crystal	space group	case	expt.	method	remark	cell volume per atom [Å³ per atom]
orthorhombic ordered InCl<sub>0.25</sub>Br<sub>0.75</sub>	#65	-	-	PBE	-	31.0
tetragonal ordered Ta<sub>0.25</sub>Nb<sub>0.75</sub>Co<sub>2</sub>	#115	-	-	MACE-MPA-0 (machine-learned potential)	-	12.8
B1 CsI	-	-	CsI (Pm-3m): volume = 47.62 Å³/atom (diffraction)	PBEsol	-	55.6
corundum-type Ga<sub>2</sub>O<sub>3</sub>	-	under 6 GPa pressure	Ga2O3 (C2/m) at ambient pressure: volume = 10.44 Å³/atom (273 K, diffraction)	PBE	-	9.8
Ni3Cu5	P2/m	-0.75% biaxial strain in the (010) plane	-	SevenNet-0 (machine-learned potential)	-	11.3
YScN2	P4/mmm	-	-	PBEsol	-	12.8
PbSnO3	R32	-	PbSnO3 (Fd-3m): volume = 15.39 Å³/atom (diffraction)	revPBE	-	16.0
orthorhombic Ir<sub>5</sub>PdGe<sub>2</sub>Si	#38	-	-	PBEsol	-	14.4
rhombohedral ordered Ba<sub>2</sub>NCl<sub>0.2</sub>Br<sub>0.8</sub>	#166	+0.75% uniaxial strain parallel to [11-20]	-	PET-OMAD-S (machine-learned potential)	-	28.2
tetragonal SrSnN<sub>2</sub> (strontium tin nitride)	#129	under 20 GPa pressure	-	PBEsol	-	14.3
trigonal Si<sub>6</sub>CGe<sub>5</sub>	#156	(0001)-plane biaxial strain: +3%	-	GFN1-xTB (tight binding)	-	21.8
rhombohedral Hf<sub>5</sub>CB<sub>4</sub>	#166	-	-	PBEsol	-	13.4
body-centered cubic K	-	-	volume = 71.77 Å³/atom (66 K, diffraction)	PBE	doubtful	71.8
Bi2PbHfO6	Pmm2	-	-	PBEsol	-	16.9
tetragonal K-Mn-Bi compound KMnBi	#129	-	-	r2SCAN	-	31.4
hexagonal Zr-Nb-Cr-Mn compound Zr<sub>2</sub>Nb<sub>2</sub>Cr<sub>5</sub>Mn<sub>3</sub>	#194	-	-	PBE	-	14.3
orthorhombic ordered Si<sub>0.5</sub>Ge<sub>0.5</sub>	#51	(010)-plane biaxial strain: -2%	-	PBE	-	21.4
tetragonal Pt-Cu-Al compound Pt<sub>2</sub>CuAl	#123	(100)-plane biaxial strain: +1%	-	PET-MAD-S 1.6 (machine-learned potential)	-	14.0
BiScO3	R3c	-	BiScO3 (C2): volume = 13.73 Å³/atom (diffraction)	PET-OMat-S (machine-learned potential)	-	14.1
trigonal Al<sub>2</sub>AsBi	#156	-	-	LDA	-	26.6
trigonal Sc<sub>2</sub>Ge<sub>2</sub>Se<sub>2</sub>S<sub>3</sub>	#156	(0001)-plane biaxial strain: -0.5%	-	LDA	-	20.3
zinc-blende CdS	-	(001)-plane biaxial strain: +2%	unstrained CdS (F-43m): volume = 24.81 Å³/atom (diffraction)	LDA	-	24.3
B-Nb<sub>2</sub>O<sub>5</sub>	#15	-0.8% uniaxial strain parallel to [010]	unstrained Nb2O5 (C2/c): volume = 11.91 Å³/atom (diffraction)	PBEsol	-	12.0
Ho2TbCr2Ge2	Pbcm	-	-	PBE	-	21.5